EAM (force field) gives Al3Ni2Pt (Fmm2) (-1.2% axial strain in the [100] direction) a volume of 14.4 A^3/atom.
GGA-PBEsol predicts that KMgH3 (Pm-3m) (+1.5% biaxial strain in the (001) plane) has a volume of 12.8 A^3/atom. In experiments on unstrained KMgH3 (Pm-3m), the volume is 13.04 Å³/atom (diffraction).
MACE-MPA-0 (machine-learned potential) predicts that SnSi3O8 (Immm) ((010) in-plane biaxial strain of +3%) has a volume of 9.6 A^3/atom.
GGA-PBE predicts that CsCl-type GaCo (-0.8% axial strain in the [111] direction) has a volume of 11.9 A^3/atom. In the lab, unstrained GaCo (Pm-3m) shows a volume of 11.98 Å³/atom (diffraction).
r²SCAN gives rutile SnO2 ((110) in-plane biaxial strain of -1%) a volume of 11.9 A^3/atom. Experiment gives unstrained SnO2 (P42/mnm) a volume of 11.91 Å³/atom (diffraction).
GGA-PBEsol predicts that NiCu (Pmmn) (-0.75% biaxial strain in the (001) plane) has a volume of 10.8 A^3/atom.
r²SCAN predicts that V2ZrN3 (I4/mmm) has a volume of 10.0 A^3/atom.
r²SCAN predicts that RuCuAl2 (Cmme) has a volume of 13.2 A^3/atom.
GGA-PBE gives MgLa4Ni (F-43m) a volume of 30.4 A^3/atom.
GGA-PBE predicts that Mn2Ca5Sb6 (Pbam) has a volume of 29.4 A^3/atom.
GGA-PBE predicts that B2 RbBr has a volume of 37.2 A^3/atom. When RbBr (Fm-3m) is measured, the volume is 40.65 Å³/atom (diffraction).
Tersoff (force field) gives Ge2Si (P3m1) (-1% axial strain in the [11-20] direction) a volume of 21.6 A^3/atom.
PET-OMat-S (machine-learned potential) predicts that Zn2SeTe (R3m) has a volume of 26.6 A^3/atom.
GGA-PBE gives Al2Ga2InAs5 (Cm) a volume of 24.7 A^3/atom.
GGA-PBE gives MgZnIn4O8 (F-43m) (at 6 GPa) a volume of 12.6 A^3/atom.
PET-MAD-S 1.6 (machine-learned potential) gives Sc3GaN4 (P4/mmm) a volume of 10.9 A^3/atom.
r²SCAN predicts that LaSO (Cmce) has a volume of 19.5 A^3/atom. Experimentally, LaSO (Cmce) has a volume of 19.43 Å³/atom (diffraction).
GGA-PBE predicts that YIn3Al2N6 (Cm) has a volume of 14.4 A^3/atom.
r²SCAN gives Hg4SeTe3 (P-4m2) a volume of 34.1 A^3/atom.
PET-OMAD-S (machine-learned potential) predicts that TiGeSi (Fdd2) (under 1.5 GPa pressure) has a volume of 14.5 A^3/atom.
r²SCAN gives HgZn3S2Se2 (Cm) (+1.5% uniaxial strain along [100]) a volume of 22.8 A^3/atom.
PET-OMat-S (machine-learned potential) predicts that Ge5STe4 (I4/mmm) (under 2 GPa pressure) has a volume of 24.9 A^3/atom.
r2SCAN+SOC gives Hf2PbBaO6 (P4/mmm) a volume of 14.3 A^3/atom.
revPBE+D3(BJ) gives SnMgN2 (R3m) (+3% axial strain in the [0001] direction) a volume of 14.3 A^3/atom.
LAK gives W (Im-3m) a volume of 16.1 A^3/atom. In the lab, it shows a volume of 15.85 Å³/atom (298 K, diffraction).
SevenNet-0 (machine-learned potential) gives NbV3O8 (Pmmm) a volume of 11.1 A^3/atom.
PET-OMAD-S (machine-learned potential) gives Cu3KO2 (R-3m) (under 2.5 GPa pressure) a volume of 15.7 A^3/atom.
LDA gives Ge2SSe (Pm) ((001) in-plane biaxial strain of +1%) a volume of 20.8 A^3/atom.
r²SCAN gives LiBiV4O12 (P-1) (at 5 GPa) a volume of 11.3 A^3/atom.
PET-MAD-S 1.6+D3(BJ) (machine-learned potential) gives AlCl3 (C2/m) ((001) in-plane biaxial strain of -2.4%) a volume of 21.2 A^3/atom. In experiments on unstrained AlCl3 (C2/m), the volume is 22.09 Å³/atom (diffraction).
GGA-PBE gives Ni4Mo (I4/m) ((001) in-plane biaxial strain of +1%) a volume of 11.8 A^3/atom. As measured, unstrained Ni4Mo (I4/m) has a volume of 11.66 Å³/atom (diffraction).
PET-OMat-S (machine-learned potential) predicts that WHfYbO6 (P4mm) has a volume of 14.0 A^3/atom.